First-principles data

crystal & space group & case & theory & remark & result & experiment \\
\hline
Sc4AlInN6 & Cm & - & DFT (PBE) & - & volume 11.3 Å³/atom & - \\
CuNi$_{2}$ & I4/mmm, No. 139 & - & DFT (PBEsol) & - & density of states within about 0.2 eV of the Fermi level 1.387 states/eV per atom; mean Fermi velocity 2.284 10⁵ m/s; spin polarisation near the Fermi level -70.70 %; largest spin moment on one atom 0.510 μB & - \\
CdSe$_{2}$Zn(0 1 0) & Cm, No. 8 & 6.2 Å slab & DFT (PBEsol) & - & mean distance to the nearest neighbour 2.454 Å; distance between the film's outermost nuclei 4.623 Å; shortest distance between two atoms 2.370 Å & - \\
BaPbSSe & R3m, No. 160 & - & SevenNet-0 (machine-learned potential) & - & energy of formation -1.33 eV/atom & - \\
Al$_{3}$N$_{8}$V$_{3}$ & Pm, No. 6 & neutral nitrogen monovacancy (site 8 of 8), vs. pure elements, 28 atoms/cell & DFT (PBEsol) & doubtful & defect formation energy 3.22 eV & - \\
BS$_{4}$V & I-4, No. 82 & - & DFT (PBEsol) & - & bulk modulus 24 GPa & - \\
Si$_{6}$Ta$_{2}$W(0 0 1) & C222, No. 21 & 13.1 Å slab & DFT (PBE) & - & density of states within about 0.2 eV of the Fermi level 0.583 states/eV per atom & - \\
MoAs (molybdenum monoarsenide) & I4$_{1}$md, No. 109 & (1 1 0) facet, 8.2 Å slab & DFT (PBEsol) & - & density of states within about 0.2 eV of the Fermi level 0.991 states/eV per atom & - \\
W (tungsten) & Im-3m, No. 229 & (1 1 0) facet, 11.2 Å slab & rev-vdW-DF2 & - & surface energy 3.67 J/m2 & W (Im-3m): mean surface energy 2.9 J/m² (crystal-vapour) \\
AsSSbTe$_{2}$ & - & 2D sheet, biaxial strain ε$_{∥}$ = +1.6% & DFT (PBE) & doubtful & ionization energy 5.75 eV & - \\
Sn$_{3}$N$_{4}$ (tin(IV) nitride) & P31c, No. 159 & neutral nitrogen monovacancy (site 4 of 4), cell size N$_{atoms}$ = 28 & DFT (PBEsol) & doubtful & net spin moment of the cell 0.081 μB; largest spin moment on one atom 0.008 μB & - \\
CaO$_{6}$Si$_{2}$Zn clinopyroxene & - & - & PBE+U & - & volume 11.4 Å³/atom & volume 11.10 Å³/atom (298 K, diffraction) \\